Formula & Space group & Case & Theory & Calculated band gap [eV] & lab value \\
\hline
TlPbRbBr6 & P312, trigonal & - & PBEsol & 1.4 & - \\
ZnBe3SeTe3 & Pm, monoclinic & - & HSE03 & 2.1 & - \\
Cd2Hg2ZnS5 & I-4m2 & -1% biaxial strain in the (001) plane & HSE06 & 1.5 & - \\
BeCd2S2Te & P3m1, trigonal & - & r²SCAN+D3(BJ) & 0.4 & - \\
Cs3F2Cl & P-3m1, trigonal & - & r2SCAN & 5.6 & - \\
Mg3Nb2 & R-3m & - & r2SCAN & 0.0 & - \\
Al2CuAgSe4 & I-42m, tetragonal & - & GW (G0W0 from HSE06) & 2.0 & - \\
Zn5MgSe4Te2 & P3m1, trigonal & - & SCAN0 & 2.5 & - \\
Ni3CoLa4Ca2 & Cm, monoclinic & (001) in-plane biaxial strain of -2% & HSE06 & 0.0 & - \\
Sn6SiS2O6 & R3m, rhombohedral & - & HSE03 & 2.1 & - \\
SnSr2O2SeS & Cm, monoclinic & (100) in-plane biaxial strain of +0.5% & r2SCAN & 2.6 & - \\
lanthanum diselenide & C2/m, monoclinic & - & HSE12 & 2.3 & LaSe2 (P21/c): band gap 1.06 eV (film, optical transmission) \\
Y2LaK3Te6 & C2/m, monoclinic & - & HSEsol & 2.0 & - \\
HfPdAuIn & Imm2 & - & PBEsol & 0.0 & - \\
ordered AgScS0.5Se1.5 & C2, monoclinic & - & HISS & 3.0 & - \\
IrLa & Cmcm, orthorhombic & - & HISS+SOC & 0.0 & - \\
AlGa3NAs3 & Pm, monoclinic & (001) in-plane biaxial strain of +1% & optB86b-vdW & 0.0 & - \\
Mg5SrSb4 & P-3m1, trigonal & - & PBEsol & 0.3 & - \\
Ru3LuB & Pm-3m, cubic & with the lattice vectors of HfRu3B & HISS+SOC & 0.0 & - \\
monoclinic copper germanium sulphide & - & (001) in-plane biaxial strain of -0.75% & HISS & 2.0 & unstrained Cu2GeS3 (Cc): band gap 1.59 eV (exciton photoluminescence) \\
ordered CuAl0.5Ga0.5Se2 & I-4, tetragonal & - & DD-RSH-CAM & 2.3 & CuAl0.5Ga0.5Se2 (alloy): band gap 2.21 eV (single crystal, 10 K, from A exciton series, wavelength-modulated reflectivity) \\
elemental chlorine & Fmmm, orthorhombic & 2 GPa & HISS & 3.0 & - \\
Ga4SrS7 & C2/c, monoclinic & - & r²SCAN+D4 & 2.3 & - \\
ordered GaAs0.25P0.25Sb0.5 & I-4, tetragonal & under uniaxial strain of +1.5% in the [100] direction & HSE06 & 1.2 & - \\